Simulation summary

Q: What does r2SCAN give for Pt substituting for Au (site 1 of 4) in Au4CuInSn6 (R3) (1 in 8)?
A: The lattice constant a is 7.617 angstrom, the lattice parameter c is 16.45 angstrom, the average of the 8 shortest interatomic distances from the doping site is 2.789 angstrom and the atomic volume change ΔΩ/Ω0 is -1.222 %.

Task: estimate the SevenNet-0 (machine-learned potential) result for B1 Rh3 Sn1 (P4/mbm).
Answer: lowest zone-centre optic mode frequency (negative when imaginary) 39.70 cm^-1

Task: estimate the r2SCAN result for the (11-20) surface of Ba1 Gd1 O2 (R-3m) (slab thickness = 7.1 Å).
Answer: net spin moment 2.0 μB per atom

Task: estimate the PBEsol result for As8 Mo2 Nb1 Ta1 (Pm).
Answer: compression modulus 148 GPa

Q: What does HISS give for the (110) surface of tin(II) sulfide (SnS) (I4/m) (slab thickness = 11.8 Å)?
A: The E_vac − E_VBM is 5.9 eV.
When SnS (Pnma) is measured, the ionisation energy is 4.71 eV (single crystal, 300 K, XPS).

Task: estimate the PBEsol result for Co3 Pt1 Zn5 (Imm2).
Answer: electronic DOS in a window of about ±0.4 eV centered on the Fermi energy 0.852 states/eV per atom, spin polarization near the Fermi level -56.40 % and largest on-site spin moment 1.001 μB

Task: estimate the PBEsol result for the (100) surface of AgCu9 (C2/m) (16.2 Å film).
Answer: electronic DOS in a window of about ±0.2 eV centered on the Fermi energy 0.266 states/eV per atom

Task: estimate the PBEsol result for Sc substituting for Ta in double perovskite Sr2AlTaO6 (Fm-3m) (1 in 4) (remark: doubtful: the moment doesn't fit the electron count, so bands are partly filled on this k-mesh).
Answer: net spin magnetisation per cell 1.332 μB and largest on-site spin moment 0.096 μB

Q: What does MACE-MPA-0 (machine-learned potential) give for Ag2 Ge1 Hg1 O2 Te2 (C2)?
A: The volume is 23 Å³/atom.

Task: estimate the HSE06 result for the (001) surface of Mn1 Ta2 (I4/mmm) (slab thickness = 14.5 Å) (remark: doubtful: it includes the strain energy of another functional's geometry).
Answer: surface energy 3.4 J/m²

Q: What does r2SCAN give for the (001) surface of Al1 Co6 Fe5 (Immm) (slab thickness = 17.9 Å)?
A: The WF is 5.0 eV.

Task: estimate the PBEsol result for the (110) surface of Zn2OSe (I-42d) (7.2 Å film).
Answer: surface energy 0.6 J/m²

Q: What does r2SCAN+D3(BJ) give for Bi1 Sb1 Sc2 Se6 (Cm)?
A: The formation enthalpy is -1.1 eV per atom.

Task: estimate the HSE06 result for the (010) surface of Hg2 Mg1 Te3 (Imm2) (slab thickness = 13.8 Å).
Answer: E_vac − E_VBM 5.7 eV

Task: estimate the LDA result for the (001) surface of pyrite-type lead(IV) oxide (Pa-3) (slab thickness = 5.4 Å) (remark: doubtful: it includes the strain energy of another functional's geometry).
Answer: surface energy 1.3 J/m²

Q: What does PBEsol give for WRhPt (I4mm)?
A: The electronic DOS in a window of about ±0.2 eV centered on the Fermi energy is 0.719 states/eV per atom, the average band velocity magnitude at EF is 5.199 10⁵ m/s, the shear modulus (VRH average) is 140.2 GPa, the Young's modulus (Voigt–Reuss–Hill average) is 362.9 GPa, the elastic tensor component C11 is 532.4 GPa and the elastic tensor component C12 is 122.5 GPa.

Q: What does PBEsol give for a substitutional Sc impurity at the Zr site (Sc_Zr) (next to 3 S and 3 Se) in a sheet of S3 Se3 Ti1 Zr2 (site fraction 1/6) (remark: doubtful)?
A: The WF is 6.1 eV.

Q: What does TM give for the (110) surface of Ag1 Au1 Sc1 Y1 (P4mm) (slab thickness = 9.7 Å) (remark: doubtful: it includes the strain energy of another functional's geometry)?
A: The surface energy is 1.3 J/m².

Task: estimate the r2SCAN result for a neutral missing Cu atom (V_Cu) (site 2 of 4) in Cu9 Ga2 Zn1 (P4/mmm) (48-atom host supercell).
Answer: electronic DOS in a window of about ±0.4 eV centered on the Fermi energy 0.284 states/eV per atom

Q: What does PBEsol give for the (11-20) surface of magnesia (MgO) (P63mc) (slab thickness = 8.1 Å)?
A: The theoretical energy gap is 2.9 eV.
Experiment gives bulk MgO (rock salt, Fm-3m) a band gap of 7.83 eV.

Task: estimate the PBEsol result for Ba2 O9 Sr1 V3 (P-3m1).
Answer: theoretical energy gap 0.0 eV

Task: estimate the PBEsol result for the (100) surface of Au2 Pd5 Te1 (I4/mmm) (slab thickness = 4.1 Å).
Answer: WF 5.0 eV

Q: What does HSE06 give for a substitutional Ge impurity at the Ga site (Ge_Ga) (4-fold site) in Ca1 Co1 Ga4 (Cmcm) (doped with 3.12% germanium)?
A: The electronic DOS in a window of about ±0.4 eV centered on the Fermi energy is 0.368 states/eV per atom.

Task: estimate the r2SCAN result for the (110) surface of Cs1 S2 Se1 Ti1 (P-1) (slab thickness = 10.3 Å).
Answer: electron affinity χ 3.7 eV

Task: estimate the DD-RSH-CAM+SOC result for Ba2 Bi1 Nb1 O6 (C2/m).
Answer: theoretical widest DOS gap near the Fermi level EF 3.327 eV and theoretical gap between the highest occupied and lowest unoccupied levels 3.327 eV
Measurements on Ba2 Bi1 Nb1 O6 (double perovskite, R-3) find a band gap of 2.8 eV (film, 300 K, UV-vis-NIR absorption).

Task: estimate the r2SCAN result for a substitutional Au impurity at the Ag site (Au_Ag) (next to 10 Ag) in Ag5 Sc1 (P4/mmm) (site fraction 1/20).
Answer: lattice constant a 3.456 angstrom, lattice parameter c 9.105 angstrom, average of the 10 shortest interatomic distances from the doping site 2.880 angstrom and atomic volume change ΔΩ/Ω0 0.066 %

Task: estimate the HISS+SOC result for the (100) surface of platinum monoboride (PtB) (I4/mmm) (slab thickness = 7.6 Å).
Answer: electronic DOS in a window of about ±0.2 eV centered on the Fermi energy 0.312 states/eV per atom

Task: estimate the r2SCAN+D3(BJ) result for ordered ZrSe1.5Te0.5 (Cc).
Answer: formation enthalpy -1.4 eV per atom

Q: What does PET-OMat-S (machine-learned potential) give for Fe4 Ni1 Pt5 (P4/mmm) (remark: without LO-TO splitting)?
A: The highest Γ-point phonon frequency is 291 cm^-1.

Task: estimate the HSE06 result for a substitutional Mn impurity at the Nb site (Mn_Nb) (8-fold site) in Mn5Si3-type pentaniobium trisilicide (site fraction 1/20).
Answer: substitutional energy 1.2 eV

Q: What does PBEsol give for S3 Sc5 Se1 Si1 (Cm)?
A: The electronic DOS in a window of about ±0.4 eV centered on the Fermi energy is 0.418 states/eV per atom, the shear modulus (VRH average) is 59.44 GPa, the Young's modulus (Voigt–Reuss–Hill average) is 148.2 GPa, the formation energy referenced to the I4/m phases of Sc5SiSe4 and Sc5SiS4 is 7.284 meV atom⁻¹, the Poisson's ratio (Voigt–Reuss–Hill average) is 0.247 and the polycrystalline longitudinal elastic wave velocity vl is 6.717 km/s.

Task: estimate the LAK result for a substitutional Na impurity at the Hf site (Na_Hf) (6-fold site) in Hf3 Si2 (P4/mbm) (site fraction 1/18).
Answer: electronic DOS in a window of about ±0.4 eV centered on the Fermi energy 0.545 states/eV per atom